Calculated properties

SevenNet-l3i5+D3(BJ) (machine-learned potential) run on tetragonal Al2BiLaO6 (P4_2/mcm) finished: volume = 10.8 Å³/atom
DFT (PBEsol) run on orthorhombic Ge3Ni2Pt4 (Amm2) finished: volume = 14.3 Å³/atom
Stillinger-Weber (force field) run on trigonal Hg6S3SeTe2 (P3m1) finished: volume = 28.1 Å³/atom
DFT (PBEsol) run on tetragonal I5Pb2Rb (I4/mcm) finished: volume = 38.0 Å³/atom
MACE-MPA-0 (machine-learned potential) run on monoclinic ordered In0.5Al0.5Sb (Cm), +2% [010] uniaxial strain finished: volume = 26.4 Å³/atom
PET-OMat-S (machine-learned potential) run on trigonal AlCMoTi (P-3m1), pressurized to 6 GPa finished: volume = 13.2 Å³/atom
PET-OMAD-S (machine-learned potential) run on trigonal ordered Si0.5Sn0.5 (P3m1) finished: volume = 26.9 Å³/atom
DFT (PBEsol) run on orthorhombic MnTa (Pmmn) (remark: not the ground state) finished: volume = 14.9 Å³/atom
DFT (PBEsol) run on rhombohedral Co3Y (R-3m) finished: volume = 13.8 Å³/atom; vs experiment: volume 14.77 Å³/atom (diffraction)
MACE-MPA-0 (machine-learned potential) run on orthorhombic ordered Si0.5Ge0.5 (Pmma), biaxial ε∥ = +2.4%, (100) plane finished: volume = 22.4 Å³/atom
BLYP run on tetragonal Ba2CuHgO4 (P4/mmm), biaxial ε∥ = -3%, (001) plane finished: volume = 18.8 Å³/atom
DFT (LDA) run on monoclinic ordered Sn0.5Ge0.5S0.25Se0.75 (Pm) finished: volume = 23.2 Å³/atom
DFT (LDA) run on NiAs-type CuSn (P6_3/mmc) finished: volume = 17.7 Å³/atom; vs experiment: volume 19.33 Å³/atom (diffraction)
DFT (r2SCAN) run on orthorhombic CMoNTi3 (Imm2), +3% [010] uniaxial strain finished: volume = 13.1 Å³/atom
DFT (LDA) run on magnesite (CMgO3) (R-3c) finished: volume = 9.1 Å³/atom; vs experiment: volume 9.30 Å³/atom (diffraction)
DFT (PBE) run on MgZn4SeTe4 (Imm2), -1.2% uniaxial strain along [001] finished: volume = 29.1 Å³/atom
rev-vdW-DF2 run on tetragonal Al2CuRu (P4/mmm) finished: volume = 13.4 Å³/atom
PET-OMAD-S (machine-learned potential) run on Cd8SSe4Te3 (P3m1), +0.5% biaxial strain in the (0001) plane finished: volume = 30.1 Å³/atom
MACE-MPA-0 (machine-learned potential) run on rhombohedral ordered PbTe0.5S0.5 (R-3m) finished: volume = 31.3 Å³/atom
PBEsol+U run on orthorhombic Ba2O6RuTi (Amm2), biaxial ε∥ = +1.5%, (001) plane (remark: doubtful) finished: volume = 12.9 Å³/atom
DFT (PBEsol) run on hexagonal Na2S (P6_3/mmc) finished: volume = 20.0 Å³/atom; vs experiment: Na2S (Fm-3m): volume 23.39 Å³/atom (diffraction)
DFT (PBE) run on tetragonal ordered Ba0.5Ca0.5F2 (P4/mmm), biaxial ε∥ = +2%, (001) plane finished: volume = 17.6 Å³/atom
DFT (PBE) run on hexagonal SnTe2Zn (P6_3mc) finished: volume = 37.5 Å³/atom
PET-OMat-S (machine-learned potential) run on tetragonal Pt6SnZn (P4/mmm), +2.4% [001] uniaxial strain finished: volume = 16.0 Å³/atom